Simulation summary

compound	symmetry	system	theory	remark	result	experiment
trigonal Ba2Nb3O9	#164	-	DFT (r2SCAN)	-	net moment 0.00 μB/atom	-
cubic TmIr3B	#221	-	DFT-PBE	-	volume 14.8 Å³/atom	-
orthorhombic LuO(OH)	#29	-	hybrid DFT (HSE06)	-	computed least direct gap 6.12 eV; density 8.48 g/cm³; energy above competing phases 24 meV/atom	-
Bi2I3Cl3	Fdd2	-	r2SCAN+rVV10	-	net moment 0.00 μB/atom	-
SmMnO3	R-3	-	r2SCAN+U	4f moments left out	net moment 0.80 μB/atom	-
tetragonal LuSF	#129	-	r2SCAN+rVV10	-	density 8.26 g/cm³; energy above competing phases -4 meV/atom; cohesive energy 6.13 eV/atom	LuSF (hexagonal β, P63/mmc): density 6.73 g/cm³ (X-ray density)
hexagonal Cs4CdSe3	#174	-	DFT (r2SCAN)	-	volume 41.8 Å³/atom	-
Li2GeIrO6	R3	-	DFT (r2SCAN)	the magnetic order is undecided	largest atomic moment 1.06 μB; magnetisation 0.00 T	-
LiYZr7O16	F-43m	-	hybrid DFT (HSE06)	-	net moment 0.00 μB/atom	-
rhombohedral NaFe3O6	#146	-	DFT (r2SCAN)	-	largest atomic moment 3.67 μB; magnetisation 0.35 T; lead of parallel spins over the best other order -162 meV per magnetic atom	-
MgCdCr4O8	F-43m	-	r2SCAN+U	-	density 5.13 g/cm³; energy above competing phases 12 meV/atom	-
orthorhombic CrCoB2	#62	-	DFT-PBE	-	volume 8.5 Å³/atom	-
tetragonal Cu2MnFeS4	#121	-	DFT (r2SCAN)	-	density 4.00 g/cm³; cohesive energy 3.94 eV/atom; states at Fermi level 0.554 per eV per atom	-
tetragonal RbBF4	#141	-	DFT (r2SCAN)	-	volume 14.8 Å³/atom	RbBF4 (Pnma): volume 15.61 Å³/atom (diffraction)
trigonal LiTl2CrCl6	#164	-	r2SCAN+U	-	volume 25.0 Å³/atom	-
tetragonal NaZn4TlSb4	#79	-	DFT (r2SCAN)	-	density 6.27 g/cm³; energy above competing phases 49 meV/atom; cohesive energy 2.05 eV/atom; states at Fermi level 0.50 per eV per atom	-
Cs3Fe4(PO4)4	P1	-	DFT (r2SCAN)	-	density 3.57 g/cm³; energy above competing phases 36 meV/atom; states at Fermi level 0.54 per eV per atom	-
monoclinic Ge3O4F4	#4	-	r2SCAN+rVV10	-	density 4.95 g/cm³; energy above competing phases 18 meV/atom; cohesive energy 4.66 eV/atom	-
monoclinic ordered ZrI1.25Br0.75	#6	spin polarisation off	HSEsol	-	energy of formation -1.22 eV/atom	-
alpha-Gd2S3	-	-	DFT (r2SCAN)	-	volume 22.3 Å³/atom	volume 22.06 Å³/atom (293 K, diffraction)
orthorhombic TlFeBr3	#62	-	r2SCAN+rVV10	-	computed least direct gap 1.11 eV	-
orthorhombic MgB2C2	#58	-	DFT (r2SCAN)	-	bulk modulus 147 GPa	-
tetragonal FeCoB	#127	-	DFT (r2SCAN)	-	energy of formation -0.21 eV/atom	-
Rb2MnTe2	Ibam	-	DFT (r2SCAN)	-	density 4.00 g/cm³; energy above competing phases -38 meV/atom; cohesive energy 2.95 eV/atom	-
Ba3ZnN	C2/m	-	r2SCAN+rVV10	-	largest atomic moment 0.38 μB; magnetisation 0.00 T; size of the spin polarisation at Fermi level 0.0 %; lead of parallel spins over the best other order -11 meV per magnetic atom	-
Sc2B3C	Pmm2	-	r2SCAN+rVV10	-	volume 9.4 Å³/atom	-
hexagonal CrTa3O6	#193	-	DFT-PBE	-	largest atomic moment 2.45 μB; magnetisation 0.00 T; size of the spin polarisation at Fermi level 0.0 %; lead of parallel spins over the best other order -7 meV per magnetic atom	-
rhombohedral CsTlY2Te4	#166	-	r2SCAN+rVV10	-	net moment 0.00 μB/atom	-
tetragonal CrBrF2	#141	-	r2SCAN+U	-	net moment 0.00 μB/atom	-
orthorhombic CsLi2FeF6	#44	-	r2SCAN+U	-	volume 14.6 Å³/atom	-
orthorhombic CsC8P	#62	-	r2SCAN+rVV10	-	density 2.90 g/cm³; energy above competing phases 91 meV/atom; cohesive energy 6.64 eV/atom	-
tetragonal LiMgNi2H6	#123	-	DFT (r2SCAN)	-	net moment 0.00 μB/atom	-